MoNiCu$_{2}$ (#99); MACE-MPA-0 (machine-learned potential) (remark: without LO-TO splitting); maximum zone-center phonon frequency (no LO-TO splitting): 230 cm-1
ZrMoCN (#174); MACE-MPA-0 (machine-learned potential) (remark: without LO-TO splitting); maximum zone-center phonon frequency (no LO-TO splitting): 600 cm-1
Sc$_{2}$GeSe$_{4}$ (#166); HSE06+D3(BJ) (remark: without LO-TO splitting); maximum zone-center phonon frequency (no LO-TO splitting): 316 cm-1
Pd$_{2}$Cu$_{2}$InSn (#107), under biaxial strain of +1.6% in the (110) plane; PBEsol (remark: without LO-TO splitting); maximum zone-center phonon frequency (no LO-TO splitting): 207 cm-1
RbSe (#187); PBEsol (remark: without LO-TO splitting); maximum zone-center phonon frequency (no LO-TO splitting): 234 cm-1
H3SBr (R3m), +3% uniaxial strain along [1-100]; optB88-vdW (remark: without LO-TO splitting); maximum zone-center phonon frequency (no LO-TO splitting): 2176 cm-1
Mg$_{4}$SeTe$_{3}$ (#160); PET-OMat-S (machine-learned potential) (remark: without LO-TO splitting); maximum zone-center phonon frequency (no LO-TO splitting): 295 cm-1
In4GaAs4Sb (I-4m2), +1.5% biaxial strain in the (001) plane; PET-OMAD-S (machine-learned potential) (remark: without LO-TO splitting); maximum zone-center phonon frequency (no LO-TO splitting): 225 cm-1
Na$_{2}$HgSiS$_{4}$ (#121); optPBE-vdW (remark: without LO-TO splitting); maximum zone-center phonon frequency (no LO-TO splitting): 502 cm-1
Rb3Al2GaBi3H3 (R3), +2% uniaxial strain along [1-100]; SevenNet-0+D3(BJ) (machine-learned potential) (remark: without LO-TO splitting); maximum zone-center phonon frequency (no LO-TO splitting): 1581 cm-1
ZnSc2O4 (Fd-3m); r2SCAN (remark: without LO-TO splitting); maximum zone-center phonon frequency (no LO-TO splitting): 633 cm-1
zincblende cadmium telluride, applied [001]–[110] shear of +1.12%; PBEsol (remark: without LO-TO splitting); maximum zone-center phonon frequency (no LO-TO splitting): 141 cm-1 [measured: unstrained CdTe (F-43m): highest zone-centre phonon 141 cm⁻¹ (Raman scattering)]
CsSnSb (#160); PET-OMat-S+D3(BJ) (machine-learned potential) (remark: without LO-TO splitting); maximum zone-center phonon frequency (no LO-TO splitting): 165 cm-1
BaAu (R-3m); PBEsol (remark: without LO-TO splitting); maximum zone-center phonon frequency (no LO-TO splitting): 114 cm-1
MgSc$_{2}$O (#166); HSE12s (remark: without LO-TO splitting); maximum zone-center phonon frequency (no LO-TO splitting): 420 cm-1
BeO (P42/mnm), +2% uniaxial strain along [110]; PET-MAD-S 1.6 (machine-learned potential) (remark: without LO-TO splitting); maximum zone-center phonon frequency (no LO-TO splitting): 988 cm-1 [measured: unstrained BeO (bromellite, P63mc): highest zone-centre phonon 1097 cm⁻¹ (Raman)]
BiSbGeO$_{5}$ (#8), uniaxially strained by +2.4% along [001], zero transverse strain; r2SCAN (remark: without LO-TO splitting); maximum zone-center phonon frequency (no LO-TO splitting): 894 cm-1
Cd3Pt4Ga (I4/mmm); r2SCAN (remark: without LO-TO splitting); maximum zone-center phonon frequency (no LO-TO splitting): 192 cm-1
Ta$_{3}$Nb$_{5}$Au$_{2}$ (#38), P = 4 GPa; PET-MAD-S 1.6 (machine-learned potential) (remark: without LO-TO splitting); maximum zone-center phonon frequency (no LO-TO splitting): 212 cm-1
LiCuGa$_{2}$Se$_{2}$S$_{2}$ (#5), under biaxial strain of +1.2% in the (010) plane; PBEsol (remark: without LO-TO splitting); maximum zone-center phonon frequency (no LO-TO splitting): 397 cm-1
Ag$_{4}$Al (#71), P = 5 GPa; EAM (force field) (remark: without LO-TO splitting); maximum zone-center phonon frequency (no LO-TO splitting): 263 cm-1
Hf$_{3}$S$_{2}$Se$_{3}$Te (#156); r²SCAN+D3(BJ) (remark: without LO-TO splitting); maximum zone-center phonon frequency (no LO-TO splitting): 303 cm-1
ZrRhP (#216); PET-OMat-S+D3(BJ) (machine-learned potential) (remark: without LO-TO splitting); maximum zone-center phonon frequency (no LO-TO splitting): 257 cm-1
HfPb$_{2}$ (#129), at the lattice parameters of HfSb$_{2}$; r2SCAN (remark: without LO-TO splitting); maximum zone-center phonon frequency (no LO-TO splitting): 157 cm-1